Within evGW0@r²SCAN, Ca3Cu2Cd2P4 (P-3m1) is found to have a computed smallest direct gap of 1.370 eV.
monoclinic MgCu₂Zn₆ (C2/m, no. 12) was studied in r²SCAN, where its mean distance from the Cu site to its 11 nearest neighbours equals 2.688 Å.
trigonal TaWCo₄ (P3̄m1, no. 164) was studied in AM05, where its volume equals 12 Å³ per atom.
Within PET-OMAD-S (machine-learned potential), trigonal In₂B₄P₃Sb₃ (P3m1, no. 156) is found to have an elastic constant C44 of 1.86 GPa and a Poisson's ratio (Hill average) of 0.405.
Bi4As2Se3 (P-3m1) was studied in r²SCAN+D3(BJ), where its computed band gap equals 0.5 eV.
Within PBEsol, tetragonal CdHgZnTe₃ (I4mm, no. 107) (under 1 GPa) is found to have a volume of 25 Å³ per atom.
Within r²SCAN, tetragonal In₅P₂As₃ (I4̄m2, no. 119) (biaxially strained by +0.8% in the (110) plane) is found to have a volume of 28 Å³ per atom.
rhombohedral CaZnCdSeO₆ (R3, no. 146) was studied in B3PW91 (remark: doubtful: the cells may differ in a second way, such as a distortion that only some of them made, so their differences needn't come from the stated change), where its computed band gap equals 3.7 eV.
Within r²SCAN, rhombohedral Sc₂Rh₄ZnSn (R3̄m, no. 166) is found to have a formation energy of -0.9 eV per atom.
hexagonal PtMn₇ (P6̄m2, no. 187) (same cell size and shape as PtNi₇) was studied in r²SCAN (remark: doubtful), where its computed band gap equals 0.0 eV.
Ga3AlO6 (Cmc21) was studied in HSE06, where its computed smallest direct gap equals 3.985 eV. As measured, Al0.5Ga1.5O3 (alloy, monoclinic beta, C2/m) has a band gap of 5.15 eV (film, XPS energy loss onset).
Within PBEsol, filled skutterudite CaFe₄Sb₁₂ (opposite spins on successive (110) layers) is found to have a magnetic moment of 0.0 μB per atom.
Within PET-OMAD-S (machine-learned potential), monoclinic TiVRh (P2/c, no. 13) (biaxially strained by +3% in the (001) plane) is found to have a volume of 14 Å³ per atom.
rhombohedral Mn₃Cr₅Fe₃Si₅ (R3m, no. 160) (biaxially strained by -3% in the (0001) plane) was studied in r²SCAN (remark: doubtful: the cells may be in different spin or electronic states, so their differences needn't come from the stated change), where its density of states within about 0.4 eV of the Fermi level equals 0.423 states/eV per atom.
Within r²SCAN, rhombohedral CoPtAl₆ (R3m, no. 160) (same cell size and shape as CoNiAl₆) is found to have a density of states within about 0.2 eV of the Fermi level of 0.366 states/eV per atom, a spin polarisation near the Fermi level of -2.44 % and a largest spin moment on one atom of 1.529 μB.
cubic Mo₂IrNiSi₂ (F4̄3m, no. 216) was studied in PET-OMat-S (machine-learned potential), where its volume equals 16 Å³ per atom.
hexagonal MgZrPd (P6̄2m, no. 189) was studied in PBEsol, where its bulk modulus equals 110 GPa.
Within PBEsol, tetragonal SrNbAsO₂ (P4/mmm, no. 123) is found to have a volume of 17 Å³ per atom.
Within N12-SX, hexagonal AuBiO₂ (P6₃/mmc, no. 194) is found to have a computed band gap of 1.6 eV.
Co2B (Pnma) was studied in PBEsol+DMFT, where its largest lasting moment of a d shell in the paramagnet equals 0.397 μB, its largest instantaneous moment of a d shell equals 1.495 μB and its mass enhancement of the quasiparticles equals 1.609.
cubic CrRu₃ (Pm3̄m, no. 221) (+1.6% strain applied along the [001] axis) was studied in LDA, where its density of states within about 0.2 eV of the Fermi level equals 1.087 states/eV per atom and its mean Fermi velocity equals 4.309 10⁵ m/s.
Within r²SCAN, orthorhombic TiTaCr₂N₄ (Pmm2, no. 25) (under 4.5 GPa) (remark: doubtful) is found to have a reflectance at 589 nm of 47.99 %, a refractive index at 589 nm of 1.932 and a refractive index at 193 nm of 2.339.
tetragonal Ba₆Bi₃N₂ (I4/mmm, no. 139) was studied in r²SCAN, where its volume equals 38 Å³ per atom.
Within HSEsol, tetragonal Ba₂SrInO (P4/mmm, no. 123) is found to have a volume of 31 Å³ per atom.